Calculated properties

FePb2SeTe2 [C2/m] | MACE-MPA-0 (machine-learned potential) (remark: doubtful: the cells may differ in a second way, such as a distortion that only some of them made, so their differences needn't come from the stated change) | volume: 29.5 Å³ per atom
HgLaSbS [R-3m, rhombohedral] | DFT-r2SCAN | volume: 29.2 Å³ per atom
IrBaK2O4 [I-4m2, tetragonal] | DFT-HSE06 | volume: 17.8 Å³ per atom
SiCl4 [C2/c, monoclinic] | rev-vdW-DF2 (remark: doubtful: two programs disagree under rev-vdW-DF2) | volume: 27.5 Å³ per atom
Ca2SrBaSe8 [P422, tetragonal] | DFT-r2SCAN | volume: 27.2 Å³ per atom
TiPd3TeSe7 [Cm, monoclinic] | rev-vdW-DF2 | volume: 21.4 Å³ per atom
Al2NP [R3m, rhombohedral], P = 6 GPa | DFT-r2SCAN | volume: 14.3 Å³ per atom
MoNb2Al [Immm, orthorhombic] | DFT-PBEsol | volume: 16.5 Å³ per atom
CaZnV2O7 [C2] | DFT-r2SCAN | volume: 13.1 Å³ per atom
CoO [P63mc, hexagonal] | DFT-PBEsol (remark: not the ground state; doubtful) | volume: 9.2 Å³ per atom [measured: CoO (Fm-3m): volume = 9.65 Å³/atom (diffraction)]
Sc4Ni6SiGe [P-3m1], -1.6% uniaxial strain along [11-20] | DFT-r2SCAN | volume: 13.8 Å³ per atom
Zr2PdAg3Al2 [P3m1] | SOGGA | volume: 17.6 Å³ per atom